Simulation summary

| Formula | Space group | Case | Method | Volume per atom [Å³ per atom] | experiment |
|---|---|---|---|---|---|
| half-Heusler HfPdSn | F-43m | at 1.5 GPa | MACE-MPA-0+D3(BJ) (machine-learned potential) | 20.7 | HfPdSn (F-43m) at ambient pressure: volume 20.83 Å³/atom (diffraction) |
| CaRh3Ga2 | P6/mmm | - | HSE06 hybrid DFT | 17.1 | - |
| cubic Rh2CuAl | Fm-3m | - | HSEsol | 12.6 | - |
| orthorhombic SrCaMgAsP | Cmc21 | - | PET-OMAD-S (machine-learned potential) | 24.9 | - |
| orthorhombic barium disilicide | - | (010)-plane biaxial strain: -1.6% | MACE-MPA-0 (machine-learned potential) | 28.5 | unstrained BaSi2 (Pnma): volume 29.03 Å³/atom (diffraction) |
| triclinic CsVSSe2 | P-1 | - | DFT (PBEsol) | 28.0 | - |
| triclinic SnPbGe2Si8 | P1 | (010)-plane biaxial strain: +2.4% | HSE06 hybrid DFT | 23.7 | - |
| SrPtSeO6 | P312 | - | BEEF-vdW | 13.9 | - |